Simulation summary

mBJ run on AlGe2TaO6 in Fm-3m, at p = 2 GPa finished: theoretical energy gap = 2.87 eV
LDA run on CuP2 in P2_1/c, under biaxial strain of -0.5% in the (010) plane finished: theoretical energy gap = 0.77 eV [measured: unstrained CuP2 (P21/c): band gap = 1.55 eV (optical absorption edge at room temperature)]
PBEsol run on Ga2Sb2S3Te2Se, nanosheet finished: theoretical energy gap = 0.64 eV
LAK run on GeC in P63/mmc finished: theoretical energy gap = 0.00 eV
PBE run on AlNi2Ag in P3m1 finished: theoretical energy gap = 0.00 eV
GW (G₀W₀@PBE) run on Hf2TiSiO8 in I-4m2 finished: theoretical energy gap = 6.11 eV
PBEsol run on AlCoAgTi in Pmmm finished: theoretical energy gap = 0.00 eV
PBE run on Al3P2As in P3m1, -1% uniaxial strain along [0001] finished: theoretical energy gap = 1.41 eV
PBEsol run on MoReS4 in P-3m1, lattice parameters set to TaMoS4 values finished: theoretical energy gap = 0.00 eV
r2SCAN+rVV10 run on SnSr2GeF8 in P4mm finished: theoretical energy gap = 4.08 eV
PBEsol run on Cu2YLaSb4 in P4mm, under biaxial strain of +1.2% in the (110) plane finished: theoretical energy gap = 0.00 eV
B3PW91 run on wurtzite InAs, under biaxial strain of -1.5% in the (0001) plane finished: theoretical energy gap = 0.54 eV [measured: InAs (wurtzite, P63mc): band gap = 0.44 eV (nanostructure, 300 K, polarized photocurrent spectroscopy)]